DFT results

| compound | symmetry | measured | theory | remark | result |
|---|---|---|---|---|---|
| tetragonal CsAuSe₂ | P4/mbm | - | HSE06 | - | net magnetization 0.00 μB/atom |
| tetragonal Sc₂FeIr₅B₂ | P4/mbm | - | PBE | - | ρ 13.91 g/cc; formation energy with respect to competing phases -59 meV/atom; cohesive energy 6.94 eV/atom; total density of states (TDOS) at EF 0.35 per eV per atom |
| rock-salt MnO | - | highest zone-centre phonon 267 cm⁻¹ (295 K, infrared reflectivity) | harmonic phonons (r2SCAN+U, with PBEsol+U's Born charges) | - | lowest optical phonon frequency at Γ from r2SCAN+U (negative if imaginary) 240 1/cm; ω_max(Γ) (r2SCAN+U, no LO-TO splitting) 286 1/cm; wavenumber of the softest cell-doubling mode from r²SCAN+U (negative when imaginary) 135 1/cm; frequency of the most unstable phonon mode from r²SCAN+U (negative, or 0 if all modes are stable) 0 1/cm; phonon ω_max (r2SCAN+U) 532 1/cm; mean phonon wavenumber at the r²SCAN+U level 267 1/cm |
| scheelite-type EuNbO₄ | - | EuNbO4 (monoclinic fergusonite, C2/c): band gap 4.73 eV (powder, UV-vis diffuse reflectance) | HSE06 | - | calculated direct band gap 3.44 eV; ρ 6.66 g/cc |
| rhombohedral NbMnNiBe₃ | R3m | - | r2SCAN | - | atomic volume 10.7 Å^3/atom |
| RbVCl6 | F-43m | - | PBE | - | atomic volume 33.0 Å^3/atom |
| K2LaClF4 | P4/mmm | - | DD-r2SCANH with spin-orbit coupling | - | smallest vertical gap relative to the band gap Eg, both from DD-r2SCANH 0.00 eV |
| TmPdH3 | Pm-3m | - | r2SCAN | 4f moments left out | net magnetization 0.00 μB/atom |